Within r²SCAN, CuZnAl$_3$Sb$_4$ (P-42m, #111) is found to have an enthalpy of formation of -0.1 eV per atom.

ScSBr (Cmcm) was studied in r²SCAN, where its net spin moment equals 0.0 μ_B/atom.

rock-salt SnTe (Fm-3m, #225) was studied in r²SCAN, where its volumetric mass density equals 6.33 g/cm3 and its cohesive energy equals 3.03 eV per atom. Measurements on it find a density of 6.5 g/cm³ and a cohesive energy of 568 kJ/mol (heats of formation).

PtO$_2$ (Pnma, #62) was studied in QSGW with the vertex, where its vertex-corrected QSGW band gap equals 2.56 eV and its smallest direct gap in vertex-corrected quasiparticle self-consistent GW equals 2.56 eV. Measurements on PtO2 (P-3m1) find a band gap of 1.8 eV (nanostructure, quoted from Jin et al.).